First-principles data

| Crystal | Space group | Case | experimental value | Method | Remark | Result |
|---|---|---|---|---|---|---|
| Cu4Ge2TeSSe4 | Cm | -3% biaxial strain in the (010) plane | - | HSE | - | theoretical bandgap energy 1.01 eV |
| PtLi2H6 | Fm-3m | +2% uniaxial strain along [110] | - | DFT-LDA | - | cell volume per atom 7.8 Å3/atom |
| Pt4Ca5 | C2/m | - | - | DFT-LDA | doubtful: it includes the strain energy of another functional's geometry | ΔHf -0.81 eV per atom |
| ordered WS0.75Se1.25 | Pm | +1.6% biaxial strain in the (001) plane, other dimensions held | - | r²SCAN+D3(BJ) | - | mean nearest-neighbor separation 2.470 Å; shortest Se nearest-neighbour distance 2.533 Å; longest Se bond length in the first coordination shell 2.545 Å |
| MoMnO4 | P4/nbm | - | MoMnO4 (monoclinic, C2/m): formation enthalpy = -1191.6 kJ/mol (298 K) | LAK | not the ground state; doubtful: it includes the strain energy of another functional's geometry | ΔHf -2.24 eV per atom |
| full-Heusler ZrCo2Ga | Fm-3m | +1% biaxial strain in the (001) plane | - | rMS-RPBEl | - | cell volume per atom 13.9 Å3/atom |
| MnCoPd2Ni2 | P2/m | - | - | PBEsol+DMFT | - | largest paramagnetic-state d-shell local moment at long times 3.623 Bohr magnetons; instantaneous d-shell moment (maximum over sites) 3.768 Bohr magnetons |
| SnNiCu2O4 | P2/m | spins up-up-down-down | - | HSE | - | theoretical bandgap energy 1.97 eV |
| Ag2InSeS2 | Cc | +3% biaxial strain in the (001) plane | - | GGA-PBEsol | doubtful: the average over energy may be far from the value at the Fermi level itself, and can even change the other way | DOS within ~0.4 eV of EF 0.465 states/eV per atom |
| In2Ru3B2 | Cmmm | - | - | r²SCAN | - | cell volume per atom 13.1 Å3/atom |
| Ni4Rh3PdAs2P2 | Pmm2 | - | - | HSE | doubtful: it includes the strain energy of another functional's geometry | energy relative to the I4mm ordering 3.491 meV/atom |
| Tl2CaSe2O8 | R-3m | - | - | HSE | doubtful | hole effective mass mh* harmonically averaged over directions 2.100 m₀ |
| ZnCdMg2Te4 | Pmm2 | - | - | HSE | - | theoretical density 4.655 g/cm3; mean nearest-neighbor separation 2.756 Å |
| PtNiCo8Ir2 | C2 | - | - | MS-B86bl | - | net spin moment 1.35 μB per atom |
| Ga4Mn | Im-3m | +4.5% shear strain between [110] and [001] | - | HISS | not the ground state | net spin moment 0.48 μB per atom |
| GaP | R-3m | +1.5% shear strain between [11-20] and [1-100] | unstrained GaP (zinc blende, F-43m): highest zone-centre phonon = 367 cm⁻¹ (Raman spectroscopy) | GGA-PBEsol | without LO-TO splitting | highest phonon wavenumber at q = 0 (without LO–TO splitting) 459 cm-1 |
| Ag2Pd5Te | I4mm | +2.4% uniaxial strain along [001] | - | r²SCAN | - | a-axis length 6.664 Å; c lattice constant 5.973 Å; theoretical density 10.96 g/cm3; mean nearest-neighbor separation 2.676 Å; shortest Ag nearest-neighbour distance 2.790 Å; longest Ag bond length in the first coordination shell 2.987 Å |
| GaMn4C2As | P-6m2 | - | - | r²SCAN | - | DOS within ~0.2 eV of EF 0.479 states/eV per atom; DOS spin polarization near EF -18.99 %; largest on-site spin moment 2.604 Bohr magnetons |
| NaP3O8 | C2/m | - | - | r²SCAN | - | cell volume per atom 10.9 Å3/atom |
| CaPb4Te5 | R-3m | - | - | B1WC | - | theoretical bandgap energy 1.55 eV |
| TiNbAl6 | Cmmm | - | - | OFR2 | doubtful: it includes the strain energy of another functional's geometry | ΔHf -0.43 eV per atom |
| Al2InP3 | C2/m | at 0.5 GPa | - | SCAN | doubtful | hole effective mass mh* harmonically averaged over directions 0.362 m₀ |
| CoHf4 | Ibam | - | - | r²SCAN | - | DOS within ~0.2 eV of EF 0.891 states/eV per atom |
| Cd5IrFe4 | P4/mmm | - | - | r²SCAN | - | net spin moment 1.13 μB per atom |